C15 CaAl₂ in No. 227 (+1% equibiaxial strain in (001)) was studied in GGA-PBEsol, where its density equals 2.460 g/cm³, its mean distance to the nearest neighbour equals 2.971 Å, its shortest distance from Ca to its first shell of neighbours equals 3.285 Å, its longest distance from Ca to its first shell of neighbours equals 3.455 Å and its strain normal to the (001) plane equals -0.430 %. When unstrained CaAl2 (Fd-3m) is measured, the density is 2.405 g/cm³ (X-ray density).
Within GGA-PBEsol, Mg3ZnO4 in Cmmm is found to have a density of 4.450 g/cm³, a mean distance to the nearest neighbour of 2.101 Å, a lattice constant a of 5.971 Å, a lattice constant b of 8.451 Å, a lattice constant c of 2.992 Å and a shortest distance from Zn to another atom of 2.135 Å.
ordered Zr₀.₂Hf₀.₈N in No. 139 was studied in LDA, where its density equals 12.96 g/cm³, its mean distance to the nearest neighbour equals 2.228 Å, its lattice constant a equals 3.166 Å, its lattice constant c equals 22.39 Å and its mean distance from the Hf site to its 6 nearest neighbours equals 2.236 Å.
Within GGA-PBEsol, InAs (indium arsenide) (+2% uniaxial strain parallel to [001]) is found to have a density of 5.555 g/cm³, a mean distance to the nearest neighbour of 2.641 Å, a shortest distance from As to its first shell of neighbours of 2.641 Å, a longest distance from As to its first shell of neighbours of 2.641 Å and a mean transverse strain of -0.707 %. As measured, unstrained InAs (F-43m) has a density of 5.68 g/cm³ (300 K).
Within GGA-PBEsol, CaPtZnGa in No. 160 is found to have a density of 7.540 g/cm³, a mean distance to the nearest neighbour of 2.644 Å, a lattice constant a of 4.343 Å, a lattice constant c of 14.98 Å and a mean distance from the Ca site to its 11 nearest neighbours of 3.171 Å.
Within PBE+D3(BJ), ReSSe in No. 160 is found to have a density of 9.195 g/cm³, a mean distance to the nearest neighbour of 2.438 Å, a lattice constant a of 3.131 Å, a lattice constant c of 18.96 Å and a mean distance from the Re site to its 6 nearest neighbours of 2.474 Å.
Within GGA-PBE, SnCd₃Zn₂O₆ in No. 156 is found to have a density of 5.959 g/cm³, a mean distance to the nearest neighbour of 2.127 Å, a lattice constant a of 3.521 Å, a lattice constant c of 35.43 Å and a mean distance from the Sn site to its 4 nearest neighbours of 2.323 Å.
Within GGA-PBE, TaWCB in No. 187 is found to have a density of 12.15 g/cm³, a mean distance to the nearest neighbour of 2.159 Å, a lattice constant a of 3.739 Å, a lattice constant c of 4.375 Å and a mean distance from the B site to its 4 nearest neighbours of 2.166 Å.
Within GGA-PBE, TaWGe₂ in No. 123 is found to have a density of 11.99 g/cm³, a mean distance to the nearest neighbour of 2.601 Å, a lattice constant a of 3.684 Å, a lattice constant c of 5.203 Å and a mean distance from the Ge site to its 6 nearest neighbours of 2.604 Å.
ordered W₀.₅Mo₀.₅O₃ in No. 225 (+3% equibiaxial strain in (001)) was studied in GGA-PBEsol, where its density equals 5.409 g/cm³, its mean distance to the nearest neighbour equals 1.893 Å, its shortest distance from O to its first shell of neighbours equals 1.839 Å, its longest distance from O to its first shell of neighbours equals 1.981 Å and its strain normal to the (001) plane equals -0.359 %.
VTaSi2 in Pmm2 was studied in GGA-PBEsol, where its density equals 8.375 g/cm³, its mean distance to the nearest neighbour equals 2.559 Å, its lattice constant a equals 3.058 Å, its lattice constant b equals 3.944 Å, its lattice constant c equals 4.736 Å and its mean distance from the V site to its 12 nearest neighbours equals 2.723 Å.
B3P2Sb in Cmc21 was studied in r²SCAN, where its density equals 4.393 g/cm³, its mean distance to the nearest neighbour equals 1.998 Å, its lattice constant a equals 3.348 Å, its lattice constant b equals 17.53 Å, its lattice constant c equals 5.569 Å and its mean distance from the Sb site to its 4 nearest neighbours equals 2.221 Å.
Cu2ZnSnS4 in I-42m was studied in GGA-PBE, where its density equals 4.461 g/cm³, its mean distance to the nearest neighbour equals 2.343 Å, its lattice constant a equals 5.464 Å, its lattice constant c equals 10.96 Å and its mean distance from the Zn site to its 4 nearest neighbours equals 2.376 Å. Measurements on it find a density of 4.54 g/cm³ (kesterite, powder, measured density, not X-ray, direct density measurement) and a = 5.427, c = 10.848 Å (kesterite, powder, X-ray diffraction).
ordered InP₀.₂As₀.₈ in No. 119 was studied in GGA-PBEsol, where its density equals 5.427 g/cm³, its mean distance to the nearest neighbour equals 2.614 Å, its lattice constant a equals 4.291 Å, its lattice constant c equals 30.07 Å and its mean distance from the In site to its 4 nearest neighbours equals 2.620 Å.
Within GGA-PBEsol, pyrochlore calcium pyrotantalate is found to have a density of 6.521 g/cm³, a mean distance to the nearest neighbour of 2.049 Å, a lattice constant a of 10.41 Å and a mean distance from the Ca site to its 2 nearest neighbours of 2.254 Å. In the lab, Ca2Ta2O7 (Fd-3m) shows a = 10.42 Å (pyrochlore).
Within GGA-PBE, Mg3CdNi2Te6 in Pm is found to have a density of 4.796 g/cm³, a mean distance to the nearest neighbour of 2.670 Å, a lattice constant a of 7.689 Å, a lattice constant b of 4.429 Å, a lattice constant c of 10.86 Å and a β of the conventional cell of 90.12 °.
face-centered tetragonal indium was studied in r²SCAN, where its density equals 7.261 g/cm³ and its mean distance to the nearest neighbour equals 3.285 Å. When In (I4/mmm) is measured, the density is 7.31 g/cm³ (distorted ccp).
Within GGA-PBE, WS₃ (tungsten trisulfide) in No. 129 is found to have a density of 3.518 g/cm³, a mean distance to the nearest neighbour of 2.227 Å, a lattice constant a of 6.368 Å and a mean distance from the S site to its first shell of neighbours of 2.287 Å.
Zn3SeTe2 in I4/mmm was studied in GGA-PBEsol, where its density equals 6.852 g/cm³, its mean distance to the nearest neighbour equals 2.679 Å, its lattice constant a equals 3.917 Å, its lattice constant c equals 16.75 Å and its mean distance from the Zn site to its 6 nearest neighbours equals 2.779 Å.
NdBC in I4mm was studied in GGA-PBEsol, where its density equals 6.004 g/cm³, its mean distance to the nearest neighbour equals 1.761 Å, its lattice constant a equals 3.778 Å, its lattice constant c equals 6.475 Å and its mean distance from the Nd site to its 10 nearest neighbours equals 2.717 Å.
CuWMoAl in No. 216 was studied in GGA-PBE, where its density equals 10.32 g/cm³, its mean distance to the nearest neighbour equals 2.685 Å, its lattice constant a equals 6.200 Å and its mean distance from the Cu site to its 8 nearest neighbours equals 2.685 Å.
cubic spinel germanium nitride was studied in r²SCAN, where its density equals 6.543 g/cm³, its mean distance to the nearest neighbour equals 1.923 Å, its lattice constant a equals 8.224 Å and its mean distance from the Ge site to its first shell of neighbours equals 1.968 Å. Experiment gives Ge3N4 (Fd-3m) a density of 6.57 g/cm³ (γ, spinel) and a = 8.213 Å (powder, X-ray diffraction).
ordered PbHf₀.₅Zr₀.₅O₃ in No. 123 was studied in GGA-PBEsol, where its density equals 9.194 g/cm³, its mean distance to the nearest neighbour equals 2.233 Å, its lattice constant a equals 4.130 Å, its lattice constant c equals 8.261 Å and its mean distance from the Zr site to its 6 nearest neighbours equals 2.068 Å.
Within GGA-PBE, Pd₄S₅F₃ in No. 44 (under 12 GPa pressure) is found to have a density of 5.797 g/cm³, a mean distance to the nearest neighbour of 2.172 Å, a shortest distance from S to its first shell of neighbours of 2.240 Å, a longest distance from S to its first shell of neighbours of 2.875 Å and a change in volume of -23.22 %.
Within GGA-PBEsol, cubic KCdF3 in Pm-3m is found to have a density of 4.073 g/cm³, a mean distance to the nearest neighbour of 2.381 Å, a lattice constant a of 4.397 Å and a mean distance from the K site to its 12 nearest neighbours of 3.109 Å.
Within GGA-PBEsol, Li₃Co₂AuO₆ in No. 12 is found to have a density of 6.415 g/cm³, a mean distance to the nearest neighbour of 1.919 Å, a lattice constant a of 14.49 Å, a lattice constant b of 2.814 Å, a lattice constant c of 5.546 Å and a β of the conventional cell of 98.71 °.
Within PBE+D3(BJ), bismuthinite (bismuth sulfide) in No. 62 is found to have a density of 7.033 g/cm³, a mean distance to the nearest neighbour of 2.689 Å, a lattice constant a of 11.14 Å, a lattice constant b of 3.978 Å, a lattice constant c of 10.96 Å and a mean distance from the S site to its first shell of neighbours of 2.718 Å. Measurements on it find a density of 6.8 g/cm³ (bismuthinite) and a = 11.322 Å (powder X-ray diffraction, on the paper's own axes).
w-boron arsenide was studied in GGA-PBEsol (remark: doubtful), where its density equals 5.229 g/cm³. As measured, BAs (F-43m) has a density of 5.22 g/cm³.
Sr₂ZrGeO₆ in No. 225 (under 5 GPa pressure) was studied in GGA-PBEsol, where its density equals 5.987 g/cm³ and its mean distance to the nearest neighbour equals 2.074 Å.
PtPb₂ in No. 140 was studied in GGA-PBEsol, where its density equals 14.54 g/cm³, its mean distance to the nearest neighbour equals 2.945 Å, its lattice constant a equals 6.968 Å, its lattice constant c equals 5.733 Å and its mean distance from the Pt site to its 10 nearest neighbours equals 2.960 Å.
cubic zinc sulfide (-0.5% uniaxial strain parallel to [110]) was studied in GGA-PBE, where its density equals 4.018 g/cm³, its mean distance to the nearest neighbour equals 2.355 Å, its shortest distance from S to its first shell of neighbours equals 2.355 Å, its longest distance from S to its first shell of neighbours equals 2.357 Å and its mean transverse strain equals 0.140 %. As measured, unstrained ZnS (zincblende, F-43m) has a density of 4.08 g/cm³ (theoretical (fully dense)).
gray arsenic was studied in PBE+D3(BJ), where its density equals 5.955 g/cm³, its mean distance to the nearest neighbour equals 2.538 Å, its lattice constant a equals 3.789 Å, its lattice constant c equals 10.08 Å and its shortest distance from As to another atom equals 2.538 Å. In the lab, it shows a density of 5.72 g/cm³ (grey metallic (rhombohedral)) and a = 3.76, c = 10.555 Å (arsenic structure, 299 K, X-ray diffraction).